DFT results

zinc-blende BeSe (F-43m) by DFT (LDA) → volume 16.4 Å³/atom
L12 HfIr₃ by AM05 → volume 15.0 Å³/atom; vs expt.: volume 15.13 Å³/atom (diffraction)
Ba2ScO4 (I4/mmm) by MACE-MPA-0 (machine-learned potential) → volume 17.0 Å³/atom
Pd₂Au₂Ag₃ (C2/m, no. 12) by EAM (force field) → volume 16.2 Å³/atom